Formula  Symmetry  System  Method  Remark  Result  lab value
NaHS  P21/m  (110) surface, 8.7 Å film  HSE06  -  theoretical Eg (direct) 4.306 eV  -
TaTi intermetallic  Pm-3m, #221  (110) surface plane, 6.9 Å thick film  rev-vdW-DF2  -  near-Fermi-level density of states (DOS, window half-width ≈ 0.2 eV) 1.647 states/eV per atom  -
VPtNi intermetallic  Imm2, #44  (100) surface plane, 6.6 Å thick film  PBEsol  -  E_vac − EF 4.69 eV  -
NbMoSe2Te2  P3m1, #156  Al substitutional on Mo, 1-in-4 replacement  PBE  -  near-Fermi-level density of states (DOS, window half-width ≈ 0.4 eV) 0.585 states/eV per atom  -
SnSi7  P3m1  neutral Si vacancy (site 7 of 7), 32-atom cell, Si-rich  SevenNet-0 (machine-learned potential)  -  formation enthalpy 2.30 eV  -
niobium molybdenum nitride NbMoN2  P-6m2, #187  (11-20) surface plane, 7.2 Å thick film  PBE  -  E_vac − EF 3.85 eV  -
strontium cadmium arsenide SrCd2As2  P-3m1, #164  (10-11) surface plane, 6.8 Å thick film  PBEsol  -  ionization energy 3.91 eV  -
ordered PbS0.8Se0.2  C2/m, #12  (100) surface plane, 18.5 Å thick film  LDA  -  ionization energy 4.76 eV  -
Au  -  -  revPBE  -  near-Fermi-level density of states (DOS, window half-width ≈ 0.2 eV) 0.278 states/eV per atom; mean magnitude of the group velocity on the Fermi surface 13.63 10⁵ m/s  -
ZrTe5  Cmcm  sheet, 3 layers  PBE+D3(BJ)  doubtful  cleavage energy 0.37 J/m2  -
ordered Ga0.6Al0.4As  R3m, #160  (11-20) surface plane, 8.1 Å thick film  vdW-DF-C09  -  theoretical band gap 1.15 eV  Ga0.6Al0.4As (alloy, F-43m): band gap 1.92 eV (film, 296 K, band-edge photoluminescence peak energy, composition by AES)
rock-salt ZnO  Fm-3m  neutral H interstitial, 32-atom cell  PBE  -  maximum change in position of a host atom 0.284 Å  -
In3GaTe2Se2  P3m1  neutral Ga vacancy, 32-atom cell  revPBE+D3  doubtful: the moment doesn't fit the electron count, so bands are partly filled on this k-mesh  theoretical largest Eg near the Fermi energy 0.208 eV; theoretical ε(lowest unoccupied) − ε(highest occupied) 0.000 eV  -
PbPTe3  R-3, #148  2D sheet, 1 monolayer  HSE06@PBE  -  conduction band minimum below the vacuum level 3.80 eV  -
tungsten hafnium sulfide W3HfS8  P-6m2, #187  Nb substitutional on W (site 2 of 2), 1-in-9 replacement  GFN1-xTB (tight binding)  -  near-Fermi-level density of states (DOS, window half-width ≈ 0.4 eV) 0.346 states/eV per atom  -
In4P2AsSb  R3m  -  PBE  -  a-axis length 4.370 Å; unit-cell parameter c 43.00 Å  -
tin silicide SnSi5  Imm2, #44  -  PBEsol  -  theoretical band gap 0.22 eV  -
FeNi4 intermetallic  C2/m, #12  Co substitutional on Ni, 1-in-24 replacement  r²SCAN  -  near-Fermi-level density of states (DOS, window half-width ≈ 0.4 eV) 0.924 states/eV per atom; spin polarization ratio near the Fermi energy -69.29 %; cell spin magnetic moment 36.44 Bohr magnetons; largest single-site spin moment (m_max) 3.135 Bohr magnetons  -
ilmenite-type MgGeO3  R-3  (11-20) surface, 7.4 Å film  rigid-ion Morse (force field)  -  E_surf 1.89 J/m2  -
Pt3TeSe5  Cm, #8  neutral Te-on-Se antisite (site 3 of 5), 27-atom simulation cell, with respect to the elemental phases  PET-MAD-S 1.6 (machine-learned potential)  doubtful: it includes the strain energy of another functional's geometry  formation enthalpy 0.36 eV  -
BiSbSeTe2  -  2D sheet  PBE  doubtful  conduction band minimum below the vacuum level 4.49 eV  -
ordered Sn0.5Si0.5C  P-6m2, #187  -  rVV10  -  a-axis length 3.404 Å; unit-cell parameter c 7.167 Å; density ρ 3.945 g/cc; nearest-neighbor distance averaged over all atoms 1.965 Å; mean bond length at the Sn site for 3-fold coordination 1.965 Å  -
C54 TiSi2  Fddd  -  PBE  -  a-axis length 4.807 Å; b-axis length 8.269 Å; unit-cell parameter c 8.557 Å; density ρ 4.064 g/cc; nearest-neighbor distance averaged over all atoms 2.541 Å; shortest interatomic distance 2.533 Å  a = 4.8, b = 8.27, c = 8.55 Å (quoted from Rosenkranz and Frommeyer, on the paper's own axes), density 3.9 g/cm³ (orthorhombic)
calcium platinum silicide CaPtSi3  I4mm, #107  Sc substitutional on Ca, 1-in-5 replacement  PBEsol  -  near-Fermi-level density of states (DOS, window half-width ≈ 0.4 eV) 0.296 states/eV per atom  -
hafnium niobium sulfide HfNbS4  P2/m, #10  2D sheet, 1 monolayer  PBE+D3(BJ)  -  E_vac − EF 5.35 eV  -
ordered Sn0.5Ge0.5  R-3m, #166  (0001) surface plane, 7.2 Å layer with hydrogen surface passivation  PBE  -  conduction band minimum below the vacuum level 4.62 eV  -
rhombohedral BN  -  2D sheet, 1 monolayer  MS2  -  ionization energy 5.92 eV  -
alumotantite (AlTaO4)  -  (010) surface plane, 16.9 Å thick film  PBEsol  -  nearest-neighbor distance averaged over all atoms 1.854 Å; film thickness (nucleus to nucleus) 15.71 Å; shortest interatomic distance 1.770 Å  -
Nb5Se2S2  C2/m, #12  -  PBEsol  -  mean atomic volume 17.5 Å^3/atom  -
Hf3CN2  P-3m1, #164  P substitutional on C, 1-in-4 replacement  PBEsol  -  substitution energy E_sub 1.77 eV  -
magnesium iodide MgI2  -  Br substitutional on I in a sheet, 1-in-24 replacement  PBEsol  -  ionization energy 6.62 eV  -
MgHfB4  Pmmm  Cd substituting for Mg, 1 in 4  LDA  doubtful: it includes the strain energy of another functional's geometry  substitution energy E_sub 2.36 eV  -